Simulation summary

Mn₂CoGa [P4/mmm, No. 123] | r2SCAN | largest atomic moment: 3.41 μB | magnetisation: 1.87 T | size of the spin polarisation at Fermi level: 5 % | lead of parallel spins over the best other order: 60 meV per magnetic atom; vs measured: Mn2CoGa (F-43m): net moment = 0.512 μB/atom (at 2 K, by magnetometry, on a single crystal)
MoO [P4̄m2, No. 115] | r2SCAN+U | largest atomic moment: 1.67 μB | magnetisation: 0.00 T | size of the spin polarisation at Fermi level: 0.00 % | lead of parallel spins over the best other order: -246 meV per magnetic atom
Ru2TeO6 [P42/mnm] | HSE06 | largest atomic moment: 0.61 μB | magnetisation: 0.00 T | lead of parallel spins over the best other order: -27.4 meV per magnetic atom
Sc₂VTe₅ [P1̄, No. 2] | r2SCAN+rVV10 (remark: the magnetic order is undecided) | largest atomic moment: 1.83 μB | magnetisation: 0.00 T | size of the spin polarisation at Fermi level: 0.00 % | lead of parallel spins over the best other order: 0.0 meV per magnetic atom
SrGdCoMnO6 [P1] | r2SCAN+U | largest atomic moment: 6.89 μB | magnetisation: 1.46 T | lead of parallel spins over the best other order: 1 meV per magnetic atom
Cu2ZrGeO6 [P2/c] | r2SCAN | largest atomic moment: 0.57 μB | magnetisation: 0.00 T | lead of parallel spins over the best other order: -64 meV per magnetic atom
CoPdSi [P-62m] | r2SCAN (remark: the magnetic order is undecided) | largest atomic moment: 1.35 μB | magnetisation: 0.00 T | size of the spin polarisation at Fermi level: 0.00 % | lead of parallel spins over the best other order: -3 meV per magnetic atom
Fe₇Si [Pm3̄, No. 200] | r2SCAN | largest atomic moment: 2.88 μB | magnetisation: 2.21 T | size of the spin polarisation at Fermi level: 39 % | lead of parallel spins over the best other order: 125 meV per magnetic atom
Pt₂IrO₆ [P4₂/mnm, No. 136] | r2SCAN | largest atomic moment: 0.38 μB | magnetisation: 0.00 T | size of the spin polarisation at Fermi level: 0.00 % | lead of parallel spins over the best other order: -15.2 meV per magnetic atom
Ga₂RuO₅ [P2/m, No. 10] | r2SCAN | largest atomic moment: 1.15 μB
MoFe [R-3m] | r2SCAN | largest atomic moment: 2.71 μB | magnetisation: 0.00 T | size of the spin polarisation at Fermi level: 0.00 % | lead of parallel spins over the best other order: -37 meV per magnetic atom
CoPtIn [Cmcm, No. 63] | r2SCAN | largest atomic moment: 2.09 μB | magnetisation: 0.51 T | size of the spin polarisation at Fermi level: 27 % | lead of parallel spins over the best other order: 6 meV per magnetic atom
Fe₉O₁₀ [P1̄, No. 2] | r2SCAN+U | largest atomic moment: 3.93 μB | magnetisation: 0.35 T | lead of parallel spins over the best other order: -45 meV per magnetic atom; vs measured: Fe0.9O (alloy, Fm-3m): saturation magnetisation = 0.251 T (298 K, anomalous ferromagnetic-like off-stoichiometric sputtered film, antiferromagnetic in bulk, SQUID magnetometry)
Ni2TiSiO6 [P-1] | r2SCAN+U | largest atomic moment: 1.71 μB | magnetisation: 0.00 T | lead of parallel spins over the best other order: -3 meV per magnetic atom
V2P4S13 [P-1] | r2SCAN+rVV10 | largest atomic moment: 1.71 μB | magnetisation: 0.00 T | lead of parallel spins over the best other order: -1 meV per magnetic atom
L10 FePt [P4/mmm] | r2SCAN | largest atomic moment: 3.29 μB | magnetisation: 1.49 T | size of the spin polarisation at Fermi level: 56 % | lead of parallel spins over the best other order: 24 meV per magnetic atom; vs measured: ordered moment = 2.8 μB (for Fe, by neutron diffraction, on a bulk sample), net moment = 1.7 μB/atom